Th4C3O [Pm-3m] by DFT (r2SCAN) → ΔH$_{f}$ -1.1 eV/atom
Th$_{2}$Ni [I4/mcm, no. 140] by DFT (PBE) → calculated E$_{g}$ 0.0 eV
AlIn3Sb4 at +1.6% strain by DFT (PBEsol) → formation energy with respect to the binary compounds 4.7 meV per atom
RbBa$_{2}$PdH$_{5}$ [I4/mcm, no. 140] by DFT (r2SCAN) → ΔH$_{f}$ -0.5 eV/atom
Rb$_{4}$H$_{3}$Cl [Im$\bar{3}$m, no. 229] by r2SCAN+rVV10 → ΔH$_{f}$ -0.7 eV/atom
La$_{2}$AlGe [Pmmn, no. 59] by DFT (PBE) → ΔH$_{f}$ -0.7 eV/atom
NaHf$_{3}$P$_{4}$ [R$\bar{3}$m, no. 166] by DFT (r2SCAN) → volume per atom 20 Å³/atom
Ce$_{2}$In [P6$_{3}$/mmc, no. 194] by r2SCAN+rVV10 → volume per atom 29 Å³/atom
CsLa$_{2}$Th$_{2}$Ni$_{4}$ [Immm, no. 71] by r2SCAN+rVV10 → ΔH$_{f}$ -0.2 eV/atom
B2 ScCu by DFT (r2SCAN) → volume per atom 17 Å³/atom; vs experiment: volume = 17.26 Å³/atom (diffraction)
AcGaGe(01$\bar{1}$1) surface [P3m1, no. 156] by DFT (r2SCAN) → surface energy γ 0.8 J/m²
Ta3MnIn2 [P4mm] by DFT (r2SCAN) → net spin moment 0.0 Bohr magnetons per atom
Cs3Er2Cl9 [R-3c], (01-12) surface by r2SCAN+rVV10 → ΔE$_{ads}$(CO) with the XC functional of this run -0.21 eV
RbKSnO3 [C2/c] by hybrid DFT (HSE06) → calculated smallest direct gap 3.84 eV
KTlF2 [P21/c] by hybrid DFT (HSE06) → calculated smallest direct gap 4.56 eV
La(SO$_{4}$)Br [R3m, no. 160] by r2SCAN+D3 → volume per atom 17 Å³/atom
4H-PbI2 [P63mc], (10-11) surface by r2SCAN+rVV10 → surface energy γ 0.3 J/m²
CuI (copper iodide) [Fm$\bar{3}$m, no. 225] by hybrid DFT (HSE06) → calculated smallest direct gap 3.13 eV; vs experiment: CuI (F-43m): band gap = 2.9 eV (298 K, direct)
0.95-µm-thick Ga$_{2}$AsP layer doped at 1 × 10¹⁵ cm⁻³ by VASP (mBJ) (remark: an upper limit) → log10 of the tunneling current density at breakdown -20 A/cm²
Li2BaO2 [Pnma], (010) surface by DFT (r2SCAN) → surface energy γ 0.7 J/m²
high-k/metal gate stack of NbC over 2.5 nm HfO$_{2}$ over 0.7 nm SiO$_{2}$ with 3 N incorporated in the oxygen plane and 4 Ga in the contact plane by VASP (PBE) → threshold voltage 0.556 V, log₁₀ of the gate current density J$_{g}$ -8.68 A/cm², gate effective work function 4.77 eV
LaCu$_{2}$(0001) surface [P6/mmm, no. 191] by DFT (r2SCAN) → surface energy γ 1.1 J/m²
BaAuGe [P63/mmc] by DFT (PBE) → ΔH$_{f}$ -0.7 eV/atom
CuAlHfSe4 [I-4] by r2SCAN+rVV10 → calculated smallest direct gap 1.47 eV
Ba$_{4}$Pd$_{3}$As$_{3}$ [Amm2, no. 38] by DFT (r2SCAN) → calculated E$_{g}$ 0.0 eV
alpha-Sr3(PO4)2 [R-3m] by r2SCAN+U ΔSCF, scaled to measurement → estimated lowest Eu²⁺ 4f→5d absorption energy 3.30 eV
LaZrAs [I4/mmm, no. 139] by r2SCAN+rVV10 → mass density 6.84 g/cm^3, energy relative to competing phases 75 meV per atom, atomization energy per atom 5.56 eV/atom, density of states at the Fermi level 0.57 per eV per atom
LaPrAl$_{4}$ [F$\bar{4}$3m, no. 216] by DFT (r2SCAN) (remark: 4f moments left out) → net spin moment 0.0 Bohr magnetons per atom
La4Ru3Al5 [Amm2] by DFT (r2SCAN) → volume per atom 20 Å³/atom
+0.4%-strained Si with Al concentration 2×10¹³ cm⁻³ by effective-mass theory with HSE06 parameters and dopant level → E$_{b}$ 42.6 meV
Mg$_{2}$ThN$_{2}$ [P$\bar{3}$m1, no. 164] by DFT (r2SCAN) → modulus of rigidity 93 GPa, Young modulus 227 GPa
V$_{2}$Au$_{6}$AlC [P2/m, no. 10], compare: mixture by RPBE against the same mixture → E$_{RPBE}$(compound) − E$_{RPBE}$(competing-phase mixture) 6 meV per atom